Calculated properties

- GeZrO4 (Cmmm): r2SCAN transverse speed of sound in a polycrystal 4.469 km/s, elastic Debye temperature 664.2 K
- intermetallic Ni3Ru4 (I4/mmm): vdW-DF-C09 density of states within about 0.2 eV of the Fermi level 1.282 states/eV per atom
- intermetallic LiGa3 (Pm-3m): r2SCAN density of states within about 0.2 eV of the Fermi level 0.314 states/eV per atom, shear modulus (Hill average) 25.33 GPa, Young's modulus (Hill average) 66.21 GPa, elastic constant C11 102.4 GPa, elastic constant C12 34.46 GPa, elastic constant C44 20.79 GPa
- sodium sulphide (P6_3/mmc): WC volume 20.3 Å³/atom; vs experimental value: Na2S (Fm-3m): volume 23.39 Å³/atom (diffraction)
- ordered ZrS0.5Se1.5 (P-3m1), P-3m1 order with 12% unlike pairs: PBE+D3(BJ) density 5.268 g/cm³, mean distance to the nearest neighbour 2.654 Å, lattice constant a 3.713 Å, lattice constant c 23.83 Å
- NbSiC2 (P-3m1): PBEsol energy of formation 0.13 eV/atom
- ordered CuIn0.75Al0.25O2 (P2/m), at 2 GPa: WC mean electron mass 0.48 m_e
- Li2VNbO6 (R3): PBE (remark: doubtful) mean electron mass 2.51 m_e
- Ru3ZrN4 (ruthenium zirconium nitride) (C2/m): PET-MAD-S 1.6 (machine-learned potential) bulk modulus 290 GPa
- ordered Hf0.5Zr0.5GeO4 (I-4), +1.5% biaxial strain in the (001) plane, other dimensions held: PBEsol energy relative to the unstrained cell 7.821 meV/atom, mean in-plane stress, positive in tension 8.330 GPa
- Sc2O2S (I4/mmm): RPBE mean electron mass 5.00 m_e
- CdPtBr6 (cadmium platinum bromide) (R-3m): PBE mean electron mass 0.27 m_e
- HfZrSi2O8 (C222): PBEsol volume 11.3 Å³/atom
- rhombohedral BiFeO3 (R3c), +3% biaxial strain in the (0001) plane: MACE-MPA-0 (machine-learned potential) volume 13.7 Å³/atom; vs experimental value: unstrained BiFeO3 (R3c): volume 12.40 Å³/atom (10 K, diffraction)
- Ba2SnPbO6 (barium tin lead oxide) (P4/mmm): SevenNet-0 (machine-learned potential) energy of formation -1.97 eV/atom
- Cr2AlNbSe6 (chromium aluminum niobium selenide) (R3): LAK density of states within about 0.2 eV of the Fermi level 0.242 states/eV per atom, spin polarisation near the Fermi level -99.60 %, largest spin moment on one atom 2.912 μB